First-principles data

Q: What does LDA give for rhombohedral Ag1 Mg1 (R-3m) (-4.5% biaxial strain parallel to (0001), zero out-of-plane strain)?
A: The mean nearest-neighbour distance is 2.792 angstrom, the minimum first-shell distance around Ag is 2.792 angstrom and the distance from silver to the furthest atom in its first coordination sphere is 2.848 angstrom.

Q: What does GW (G0W0@PBE) give for orthorhombic Ga1 In1 N3 Sc1 (Imm2) (biaxial ε<sub>∥</sub> = +2.4%, (001) plane)?
A: The theoretical band gap E<sub>g</sub> is 1.9 eV.

Q: What does PBEsol give for tetragonal HZO (P-4m2) (biaxial ε<sub>∥</sub> = -0.8%, (001) plane) (remark: without LO-TO splitting)?
A: The ω<sub>max</sub>(Γ) is 673 1/cm.

Task: estimate the HSE06@PBE result for Ge2BiSb3Te8 (Pm) (remark: doubtful: the k-points may have missed a band edge, or a crossing of bands).
Answer: theoretical band gap E<sub>g</sub> 0.4 eV

Task: estimate the PBE result for rhombohedral C1 N1 Nb1 Ti1 (R3m) (remark: doubtful: it includes the strain energy of another functional's geometry).
Answer: formation enthalpy -1.1 eV/atom

Task: estimate the PBEsol result for orthorhombic lead fluoride (P2<sub>1</sub>2<sub>1</sub>2<sub>1</sub>) (strained +4.5% in shear between [100] and [010]) (remark: doubtful).
Answer: hole effective mass (harmonic mean over directions) 2.894 mₑ

Task: estimate the MACE-MPA-0 (machine-learned potential) result for rutile TiO2 (P42/mnm) (+0.5% biaxial strain in the (001) plane).
Answer: volume per atom 11 Å³ per atom
In experiments on unstrained TiO2 (P42/mnm), the volume is 10.41 Å³/atom (diffraction).

Q: What does GFN1-xTB (tight binding) give for cubic boron phosphide (+3% [111] uniaxial strain, lateral dimensions fixed) (remark: without LO-TO splitting)?
A: The ω<sub>max</sub>(Γ) is 768 1/cm.
Experimentally, unstrained BP (zinc blende, F-43m) has a highest zone-centre phonon of 794 cm⁻¹ (300 K, Raman scattering).

Q: What does PBE give for epsilon-Ag<sub>3</sub>Sn?
A: The volume per atom is 20 Å³ per atom.
When it is measured, the volume is 18.49 Å³/atom (diffraction).

Q: What does PBEsol+D3(BJ) give for orthorhombic Ge1 O6 Si2 (C222) (remark: doubtful)?
A: The hole effective mass (harmonic mean over directions) is 3.229 mₑ.

Task: estimate the PBE result for orthorhombic Co2 Pd1 Pt1 (Cmmm) (uniaxial strain ∥ [001]: -1%).
Answer: cell length a 5.366 angstrom, unit-cell edge length b 7.488 angstrom, cell parameter along the c axis 2.653 angstrom, density 13.07 g/cm3, mean nearest-neighbour distance 2.653 angstrom and minimum first-shell distance around Pt 2.653 angstrom

Q: What does r2SCAN give for chalcopyrite copper gallium diselenide (I-42d) (+1.6% biaxial strain parallel to (001), zero out-of-plane strain)?
A: The theoretical minimum direct band gap is 0.370 eV.
In the lab, unstrained CuGaSe2 (chalcopyrite, I-42d) shows a band gap of 1.68 eV (300 K).